DFT results

* SnLi$_4$O$_4$ in No. 12: PBEsol calculated bandgap 2.72 eV
* LaYO3 in P3m1: HSE06 calculated bandgap 5.53 eV
* ZrMgSi in No. 129: r2SCAN calculated bandgap 0.00 eV
* Mo$_2$BaO$_4$ in No. 12: r2SCAN+U calculated bandgap 2.14 eV
* tetragonal SrC$_2$ in No. 139: r2SCAN calculated bandgap 2.00 eV
* chalcopyrite ZnSiN$_2$: r2SCAN+rVV10 calculated bandgap 3.77 eV
* NbCoBr$_6$ in No. 1: r2SCAN+U+rVV10 calculated bandgap 0.51 eV
* Ag2PdCl4 in Cmce: HSE06 calculated bandgap 2.61 eV
* HgCuLiBr$_4$ in No. 82: HSE06 calculated bandgap 2.10 eV
* CrKSi$_3$O$_8$ in No. 8: r2SCAN calculated bandgap 3.38 eV
* Ba3TaVO8 in P-3: HSE06 calculated bandgap 4.64 eV
* Tl$_3$Cs$_2$I$_7$ in No. 123: HSE06 calculated bandgap 0.97 eV
* Fe$_5$Cu$_2$S$_8$ in No. 1: r2SCAN calculated bandgap 0.32 eV
* RaIBr in P4/nmm: HSE06 calculated bandgap 4.56 eV
* elpasolite CeNaCs$_2$F$_6$: HSE06 calculated bandgap 4.46 eV
* K$_2$Si$_2$O$_5$ in No. 66: HSE06 calculated bandgap 6.04 eV
* PbCsSb in No. 44: HSE06 calculated bandgap 0.89 eV
* Rb<sub>2</sub>NaAsBr<sub>6</sub> in Fm-3m: r2SCAN+rVV10 calculated bandgap 2.73 eV
* TiBAsO$_6$ in No. 1: HSE06 calculated bandgap 5.53 eV
* TlFeSe$_2$O$_8$ in No. 147: r2SCAN calculated bandgap 1.98 eV
* TaTiB$_4$ in No. 63: r2SCAN calculated bandgap 0.00 eV
* BaLiSb in No. 194: HSE06 calculated bandgap 1.29 eV
* Hf$_4$O$_5$S$_3$ in No. 146: r2SCAN calculated bandgap 3.46 eV
* Ni$_2$BiNaO$_6$ in No. 149: HSE06 calculated bandgap 2.44 eV
* BaAg4Te3 in P4/mmm: HSEsol calculated bandgap 0.77 eV
* Au$_2$RbAs in No. 141: HSE06 calculated bandgap 1.26 eV
* Pb3HgBr6 in C2/m: HSE06 calculated bandgap 2.30 eV
* YbBrF in P4/nmm: HSE06 calculated bandgap 3.21 eV
* Cu$_2$Gd in No. 74: PBE calculated bandgap 0.00 eV
* Au$_2$K$_2$P$_2$Se$_6$ in No. 12: HSE06 calculated bandgap 1.70 eV [experimental value: band gap = 1.93 eV (powder, 295 K, diffuse reflectance absorption edge)]
* Mo$_3$Np$_2$Si$_4$ in No. 14: r2SCAN calculated bandgap 0.00 eV
* ArOs$_2$O$_6$ in No. 227: r2SCAN+rVV10 calculated bandgap 0.00 eV